First-principles data

[r²SCAN] ThCr2Si2-type SrCo2P2 (I4/mmm) (remark: the magnetic order is undecided): net magnetization = 0.2 μB/atom
[r2SCAN+U] LiMn(CO3)2 (P2/c, no. 13): net magnetization = 0.0 μB/atom
[GGA-PBE] C15 YFe2 (Fd-3m): net magnetization = 1.1 μB/atom [experimental value: saturation moment per atom 0.9333 μB]
[r2SCAN+rVV10] Ba2MoO5 (Pnma, no. 62): net magnetization = 0.0 μB/atom
[r²SCAN] Pb2Fe5O9 (P-3m1, no. 164): net magnetization = 0.0 μB/atom
[r²SCAN] CrMnFe4As2 (P4/nmm, no. 129) (remark: the magnetic order is undecided): net magnetization = 0.8 μB/atom
[r2SCAN+U] La3PrFe4O12 (Pm, no. 6) (remark: 4f moments left out): net magnetization = 0.0 μB/atom
[r²SCAN] ScMn6Ge6 (P6/mmm, no. 191): net magnetization = 0.0 μB/atom
[r2SCAN+U] Ba2NiRhO6 (P63mc, no. 186): net magnetization = 0.0 μB/atom
[r2SCAN+rVV10] LaSiTe3 (P21/c): net magnetization = 0.0 μB/atom
[r²SCAN] NbON (I41md, no. 109): net magnetization = 0.0 μB/atom
[GGA-PBE] NpOs2Si2 (I4/mmm, no. 139): net magnetization = 0.7 μB/atom
[r²SCAN] FeAl (I4/mmm, no. 139): net magnetization = 1.1 μB/atom
[r²SCAN] Lu4YAc3O12 (Pm): net magnetization = 0.0 μB/atom
[rev-vdW-DF2] SiH2F2 (P-43m, no. 215): net magnetization = 0.0 μB/atom
[r2SCAN+rVV10] Cs2SnGeBr6 (Fm-3m, no. 225): net magnetization = 0.0 μB/atom